DFT results

| Crystal | Symmetry | Case | Theory | Volume [Å³/atom] | experimental value |
|---|---|---|---|---|---|
| SiO2 | C2 | - | PET-OMAD-S (machine-learned potential) | 17 | SiO2 (P3121): volume 12.62 Å³/atom (diffraction) |
| Ni2AuSn | P4/mmm | +3.6% biaxial strain in the (001) plane | r2SCAN meta-GGA | 15 | - |